HfSi7 (Fm-3m) / r2SCAN+SOC / D(E) averaged from about 0.2 eV below to about 0.2 eV above E_F 0.349 states/eV per atom
Hf2W intermetallic (I4/mmm) / r2SCAN meta-GGA / D(E) averaged from about 0.2 eV below to about 0.2 eV above E_F 1.277 states/eV per atom / average Fermi velocity 3.671 10⁵ m/s
hafnium indium telluride (HfInTe2) (R-3m) / r2SCAN+SOC / D(E) averaged from about 0.2 eV below to about 0.2 eV above E_F 0.517 states/eV per atom / average Fermi velocity 5.358 10⁵ m/s
NiRhAl2 (R3m) / DFT (PBEsol) / D(E) averaged from about 0.2 eV below to about 0.2 eV above E_F 0.614 states/eV per atom / average Fermi velocity 3.911 10⁵ m/s / Voigt–Reuss–Hill shear modulus 72.66 GPa / Hill Young's modulus E_H 187.9 GPa / elastic stiffness constant C11 238.8 GPa / elastic stiffness constant C12 102.8 GPa
TiAg2In intermetallic (P2/m), keeping the ZrAg2In lattice / DFT-LDA / D(E) averaged from about 0.2 eV below to about 0.2 eV above E_F 0.719 states/eV per atom / average Fermi velocity 3.437 10⁵ m/s
B19 MoRh (Pmma), +3% shear strain between [100] and [001] / MS-PBEl / D(E) averaged from about 0.2 eV below to about 0.2 eV above E_F 0.732 states/eV per atom / average Fermi velocity 5.169 10⁵ m/s / total energy per atom referenced to zero strain 5.325 meV atom⁻¹ / shear stress component 3.951 GPa
Ca2TaO4 (I4/mmm), at 2 GPa / HSE06 hybrid DFT / D(E) averaged from about 0.2 eV below to about 0.2 eV above E_F 0.252 states/eV per atom
GeTe (Cmcm) / rVV10 / D(E) averaged from about 0.2 eV below to about 0.2 eV above E_F 0.284 states/eV per atom / average Fermi velocity 4.407 10⁵ m/s
ZnMg2 (I4/mcm) / vdW-DF-cx / D(E) averaged from about 0.2 eV below to about 0.2 eV above E_F 0.391 states/eV per atom
barium manganese phosphide (BaMn2P2) (P-3m1) / PBEsol+U+SOC / D(E) averaged from about 0.2 eV below to about 0.2 eV above E_F 0.719 states/eV per atom / max. atomic spin moment m_s 1.810 Bohr magnetons / maximum on-site orbital magnetic moment (absolute value) 0.010 Bohr magnetons; vs experiment: BaMn2P2 (ThCr2Si2-type tetragonal, I4/mmm): ordered moment = 4.2 μB (powder, for Mn, neutron diffraction)
Sc3MgGa2 intermetallic (P4/mmm), keeping the Sc3ZnGa2 lattice / DFT (PBEsol) / D(E) averaged from about 0.2 eV below to about 0.2 eV above E_F 0.607 states/eV per atom
Y3ScC2Te2 (P3m1), keeping the Y3ScC2Se2 lattice / r2SCAN meta-GGA / D(E) averaged from about 0.2 eV below to about 0.2 eV above E_F 0.112 states/eV per atom
AuCu2SbS4 (I-42m), uniaxial strain ∥ [001]: +2% / MGGAC / D(E) averaged from about 0.2 eV below to about 0.2 eV above E_F 0.046 states/eV per atom
Hf4N3O (Cmmm) / AM05 / D(E) averaged from about 0.2 eV below to about 0.2 eV above E_F 0.338 states/eV per atom
LuIr intermetallic (P63/mmc), uniaxial strain ∥ [0001]: +2.4% / N12 / D(E) averaged from about 0.2 eV below to about 0.2 eV above E_F 0.960 states/eV per atom / average Fermi velocity 3.215 10⁵ m/s / total energy per atom referenced to zero strain 2.434 meV atom⁻¹ / uniaxial tensile stress (negative in compression) 1.292 GPa
Zr2Al (P63/mmc), on the lattice of Ti2Al / DFT (PBEsol) / D(E) averaged from about 0.2 eV below to about 0.2 eV above E_F 0.758 states/eV per atom
ErFe2Si2 (I4/mmm), +1% biaxial strain in the (001) plane / MS-B86bl (remark: doubtful) / D(E) averaged from about 0.2 eV below to about 0.2 eV above E_F 1.498 states/eV per atom
W2IrPt intermetallic (Pmmm) / OFR2 / D(E) averaged from about 0.2 eV below to about 0.2 eV above E_F 0.561 states/eV per atom / average Fermi velocity 4.800 10⁵ m/s / relative energy vs. the Pmm2 polymorph 40.56 meV atom⁻¹
Ti5In intermetallic (P-62m), biaxially strained by +1% in the (0001) plane, cell otherwise fixed / MGGAC / D(E) averaged from about 0.2 eV below to about 0.2 eV above E_F 0.734 states/eV per atom
Zr2AuGa intermetallic (I4/mmm) / HSE06 hybrid DFT / D(E) averaged from about 0.2 eV below to about 0.2 eV above E_F 0.689 states/eV per atom / average Fermi velocity 4.750 10⁵ m/s
Ti2NiGa intermetallic (P4/mmm), keeping the Sc2NiGa lattice / DFT-LDA / D(E) averaged from about 0.2 eV below to about 0.2 eV above E_F 1.488 states/eV per atom / average Fermi velocity 1.594 10⁵ m/s / max. atomic spin moment m_s 0.000 Bohr magnetons
strontium iron silver oxide (Sr2FeAgO6) (R-3) / r2SCAN+SOC / D(E) averaged from about 0.2 eV below to about 0.2 eV above E_F 0.298 states/eV per atom / max. atomic spin moment m_s 2.736 Bohr magnetons / maximum on-site orbital magnetic moment (absolute value) 0.022 Bohr magnetons
Sc6SiGeC2 (Fm-3m), -1.6% biaxial strain in the (001) plane / v2-sregTM / D(E) averaged from about 0.2 eV below to about 0.2 eV above E_F 0.454 states/eV per atom
AlBNP (Pmm2), +2.4% axial strain along [001] at fixed cross-section / r2SCAN meta-GGA / D(E) averaged from about 0.2 eV below to about 0.2 eV above E_F 0.168 states/eV per atom / average Fermi velocity 8.287 10⁵ m/s / free-carrier plasma energy averaged over all directions 5.551 eV / direction-averaged resistivity scaling figure of merit (ρ_0λ) 14.97 10⁻¹⁶ Ω m² / total energy per atom referenced to zero strain 5.582 meV atom⁻¹ / uniaxial tensile stress (negative in compression) 6.438 GPa
chromium silicide (Cr3Si) (Fm-3m) / r2SCAN+SOC (remark: doubtful) / D(E) averaged from about 0.2 eV below to about 0.2 eV above E_F 0.666 states/eV per atom / max. atomic spin moment m_s 2.199 Bohr magnetons / maximum on-site orbital magnetic moment (absolute value) 0.014 Bohr magnetons
Ta8Ag intermetallic (I4/mmm) / r2SCAN meta-GGA / D(E) averaged from about 0.2 eV below to about 0.2 eV above E_F 0.809 states/eV per atom
Sc2Ir intermetallic (I4/mmm) / r2SCAN+D3(BJ)+SOC / D(E) averaged from about 0.2 eV below to about 0.2 eV above E_F 0.773 states/eV per atom / average Fermi velocity 3.462 10⁵ m/s
palladium nickel germanide (PdNi3Ge2) (P4mm) / rSCAN / D(E) averaged from about 0.2 eV below to about 0.2 eV above E_F 0.192 states/eV per atom
Ru2Si (P-62m), on the lattice of Co2Si / rMS-RPBEl / D(E) averaged from about 0.2 eV below to about 0.2 eV above E_F 0.510 states/eV per atom
Ti2WIn intermetallic (P4/mmm), +3% axial strain along [110] at fixed cross-section / HSE03+SOC / D(E) averaged from about 0.2 eV below to about 0.2 eV above E_F 0.499 states/eV per atom / average Fermi velocity 3.920 10⁵ m/s / total energy per atom referenced to zero strain 12.59 meV atom⁻¹ / uniaxial tensile stress (negative in compression) 7.503 GPa
lanthanum rhodium arsenide (LaRhAs) (I41md), biaxially strained by -2.25% in the (001) plane, cell otherwise fixed / HSE06 hybrid DFT / D(E) averaged from about 0.2 eV below to about 0.2 eV above E_F 0.381 states/eV per atom / total energy per atom referenced to zero strain 16.74 meV atom⁻¹ / average in-plane stress (tensile positive) -5.786 GPa
Nb2TaMo intermetallic (Cmm2) / r2SCAN meta-GGA / D(E) averaged from about 0.2 eV below to about 0.2 eV above E_F 1.006 states/eV per atom / average Fermi velocity 5.055 10⁵ m/s / free-carrier plasma energy averaged over all directions 7.413 eV / direction-averaged resistivity scaling figure of merit (ρ_0λ) 6.044 10⁻¹⁶ Ω m²